Calculated properties

compound  space group  case  method  remark  LDA equilibrium volume [Å³/atom]  LDA-calculated formation enthalpy ΔH_f at 0 K [eV/atom]  measured
tetragonal YC2  I4/mmm  compare: mixture  DFT (LDA)  -  13.13  -0.224  volume 13.95 Å³/atom (diffraction), formation enthalpy -98.01 kJ/mol, or -0.3386 eV/atom (High-temperature mass spectrometry of De Maria et al.)
Li2Cd2Al  R-3m  compare: elements  DFT (LDA)  -  16.59  -0.232  -
orthorhombic perovskite HoTiO3  -  compare: elements  DFT (LDA)  4f levels left out  10.81  -3.618  -
Th3C2As  P-3m1  compare: mixture  DFT (LDA)  -  20.82  -0.626  -